Simulation summary

Ga2NP [Amm2] by r2SCAN+D3(BJ) -> mass density 4.251 g/cm³, average nearest-neighbour interatomic distance 1.976 Å, cell parameter a 6.640 Å, unit-cell parameter b 3.504 Å, c lattice constant 18.58 Å, average distance from the Ga site to its first coordination shell 1.970 Å
LiCoF4 [P21/c], -2% uniaxial strain along [100] by DFT (PBE) (remark: not the ground state) -> average volume per atom 11.1 Å³ per atom; vs experimental value: unstrained LiCoF4 (P21/c): volume = 10.65 Å³/atom (diffraction)
WMo [Ama2] by DFT (PBE) -> ΔHf 0.08 eV per atom
YAlN2 [R3m] by rev-vdW-DF2 -> direction-averaged hole mass mh (harmonic mean) 2.222 m_0
MgCdZn4O6 [P3m1], +1.5% uniaxial strain along [1-100] by DFT-LDA (remark: doubtful: the gap is so narrow that the bands may be inverted) -> average electron effective mass 0.13 m_0
LaOCl [P4/nmm] by PET-OMat-S (machine-learned potential) -> elastic stiffness constant C44 26.15 GPa, ν_VRH 0.297, polycrystalline P-wave velocity 4.550 km s⁻¹, polycrystalline shear wave velocity 2.443 km s⁻¹, Debye temperature (elastic) 299.9 K
ScGaAl2O6 [R3], R3 order with 38% unlike pairs by DFT (PBEsol) -> energy measured from that of the R3 ordering with an unlike-pair fraction of 100% 1.806 meV atom⁻¹
B2 HfCo [Pm-3m] by r2SCAN meta-GGA (remark: without LO-TO splitting) -> highest Γ-point phonon frequency 182 cm^-1
zinc-blende GaAs [F-43m] by DFT (PBEsol) -> calculated band gap Eg 0.40 eV; vs experimental value: band gap = 1.4 eV (300 K)
ordered Ge0.125Si0.875 [R3], +0.8% biaxial strain in the (0001) plane by r2SCAN meta-GGA -> average volume per atom 18.9 Å³ per atom
BaCaOS [R3m] by SevenNet-l3i5+D3(BJ) (machine-learned potential) (remark: doubtful: the cell is unstable against strain in DFT) -> elastic stiffness constant C11 67.77 GPa, elastic stiffness constant C12 61.06 GPa, elastic stiffness constant C13 39.62 GPa, elastic stiffness constant C33 109.4 GPa, elastic stiffness constant C44 34.41 GPa
AlSc2N3 [P-3m1] by DFT (PBE) (remark: without LO-TO splitting) -> highest Γ-point phonon frequency 686 cm^-1